formula & symmetry & measured & theory & average volume per atom [Å³/atom] \\
\hline
LaCaGe$_{3}$ & Fmmm, No. 69 & - & DFT-PBEsol & 24.9 \\
SnSr$_{2}$O$_{4}$ & Imma, No. 74 & - & DFT (r2SCAN) & 16.9 \\
BaCaZr2O6 & I4mm, no. 107 & - & hybrid DFT (HSE06) & 14.5 \\
ZnCdSe$_{2}$ & P-4m2, No. 115 & - & hybrid DFT (HSE06) & 25.9 \\
MoGa12 & Im-3m & - & DFT (r2SCAN) & 17.7 \\
Ce$_{5}$Sb$_{4}$As & I4/mmm, No. 139 & - & r²SCAN+rVV10 & 32.5 \\
Rb$_{2}$P$_{3}$ & Fmmm, No. 69 & volume 31.77 Å³/atom (diffraction) & r²SCAN+rVV10 & 31.2 \\
Nb6Cu7 & R-3m & - & DFT (r2SCAN) & 14.4 \\
Cd$_{2}$P$_{2}$O$_{7}$ & P-1, No. 2 & volume 12.12 Å³/atom (292 K, diffraction) & r²SCAN+rVV10 & 11.9 \\
Y$_{2}$O$_{2}$Te & I4/mmm, No. 139 & - & hybrid DFT (HSE06) & 19.1 \\
Bi$_{8}$S$_{3}$ & R-3m, No. 166 & - & r²SCAN+D4 & 31.1 \\
fcc Sn & - & Sn (I41/amd): volume 27.06 Å³/atom (298 K, diffraction) & DFT-PBEsol & 26.5 \\